Computed values

PBEsol+U gives the (100) surface of layered perovskite LiLaTiO₄ (9.4 Å film) a computed energy band gap of 2.73 eV.

HSE06@PBE predicts that a freestanding sheet of InBr₃ (C2/m, monoclinic) (2 layers) has a CBM depth below vacuum of 4.25 eV.

DFT-PBEsol gives β-LuAlB₄ a mean atomic volume of 9.6 A^3/atom. As measured, it has a volume of 9.88 Å³/atom (298 K, diffraction).

SCAN gives a neutral Si antisite on the Be site (Si_Be) (site 2 of 2) in Be₂GeSiAs₄ (I-4, tetragonal) (40-atom cell, from the pure elements) (remark: doubtful: it includes the strain energy of another functional's geometry) a defect formation enthalpy ΔH_f of 2.75 eV.

SevenNet-l3i5 (machine-learned potential) gives HfCoNiSi₂ (I-4m2, tetragonal) a bulk modulus B_0 of 200 GPa.

DFT (LDA) predicts that a neutral Pt-site vacancy (V_Pt) in YPtCu₄ (F-43m, cubic) (24-atom cell) has a density of states N(E) averaged over approximately E_F ± 0.4 eV of 0.466 states/eV per atom.

DFT-PBEsol predicts that Ni₂B (I4/mcm, tetragonal) has a density of states N(E) averaged over approximately E_F ± 0.4 eV of 0.641 states/eV per atom.

DFT-PBEsol predicts that substitutional Cd on the Au site (Cd_Au) (next to 4 Ag and 8 Cu) in Au₂Ag₃Cu₃ (P4mm, tetragonal) (1 in 8) has a lattice parameter a of 3.943 Å, a c-axis lattice parameter of 7.656 Å, a mean dopant–neighbour distance over the 12 closest atoms of 2.756 Å and a relative change in mean atomic volume of 0.539 %.

DFT-PBEsol predicts that TiSnO₄ (P6₃mc, hexagonal) has a static dielectric constant ε_0 of 4.8.

DFT (LDA) predicts that the (100) surface of LaNi₂P₂ (I4/mmm, tetragonal) (4.0 Å film) has a density of states N(E) averaged over approximately E_F ± 0.2 eV of 0.606 states/eV per atom.

MACE-MPA-0 (machine-learned potential) predicts that Na2TaNbO6 (Fm-3m) has a ΔE_f of -2.68 eV atom⁻¹.

DFT-PBE gives a neutral Ge interstitial (Geᵢ) in HfGeSi₄N₈ (I-4, tetragonal) (28-atom cell) a computed maximum bandgap in the neighbourhood of the Fermi energy of 0.501 eV and a computed highest occupied to lowest unoccupied eigenvalue gap of 0.501 eV.